First-principles data

the zirconium chromium arsenide ZrCrAs (Pnma, orthorhombic) was studied in r2SCAN, where its density equals 7.169 g/cm³, its mean distance to the nearest neighbour equals 2.613 Å, its lattice constant a equals 6.624 Å, its lattice constant b equals 3.862 Å, its lattice constant c equals 7.901 Å and its mean distance from the As site to its 9 nearest neighbours equals 2.692 Å.
Within PBEsol, ordered Hf2NiAs0.75P0.25 (Cm, monoclinic) ((001) plane strained biaxially by +1.5%, remaining dimensions unchanged) is found to have a density of states within about 0.4 eV of the Fermi level of 0.684 states/eV per atom, an energy relative to the unstrained cell of 9.131 meV/atom and a mean in-plane stress, positive in tension of 5.627 GPa.
chalcopyrite AgAlSe2 ((001)-plane biaxial strain: +1%) was studied in SevenNet-l3i5 (machine-learned potential), where its volume equals 25.5 Å³ per atom. Measurements on unstrained AgAlSe2 (I-42d) find a volume of 23.83 Å³/atom (diffraction).
intermetallic WFe2Pt (I-4m2, tetragonal) was studied in EAM (force field), where its volume equals 13.3 Å³ per atom.
Within r2SCAN, BaHfSb2O8 (C2/m, monoclinic) (remark: doubtful) is found to have a hole mass (harmonic mean over directions) of 3.350 m_e.
Within SevenNet-l3i5 (machine-learned potential), the lead titanium oxide Pb2Ti3O8 (C2/m, monoclinic) (remark: without LO-TO splitting) is found to have a highest zone-center phonon frequency of 639 cm⁻¹.
the tungsten titanium oxide W2TiO6 (P-6m2, hexagonal) was studied in MS1 (remark: doubtful: it includes the strain energy of another functional's geometry), where its formation energy equals -2.08 eV per atom.
Within HSE06, CrTeBr (C2/m, monoclinic) (remark: doubtful: it includes the strain energy of another functional's geometry) is found to have a formation energy of -0.80 eV per atom.
CO2 (P42/mnm) was studied in CAM-B3LYP, where its computed band gap equals 11.37 eV.
Within r2SCAN, intermetallic TiMo3 (R-3m, rhombohedral) ((11-20)-plane biaxial strain: +3%) is found to have a density of states within about 0.2 eV of the Fermi level of 0.777 states/eV per atom, a mean Fermi velocity of 5.393 10⁵ m/s, an energy relative to the unstrained cell of 26.52 meV/atom and a mean in-plane stress, positive in tension of 8.737 GPa.
Within LDA, the lithium ruthenium oxide LiRuO3 (R-3, rhombohedral) (remark: doubtful: the gap is so narrow that the bands may be crossed or inverted) is found to have a computed band gap of 0.03 eV.
the barium yttrium carbide Ba5YC6 (C2/m, monoclinic) was studied in LDA (remark: doubtful: it includes the strain energy of another functional's geometry), where its formation energy equals 1.11 eV per atom.